{"formula": "NiCoMn2P2", "sg": "Pmn2_1", "case": "under biaxial strain of +1.5% in the (001) plane", "xc": "MACE-MPA-0 (machine-learned potential)", "volume [Å³ per atom]": 12}
{"formula": "wurtzite CuCl", "xc": "GFN1-xTB (tight binding)", "volume [Å³ per atom]": 21, "experiment": "volume = 21.25 Å³/atom (diffraction)"}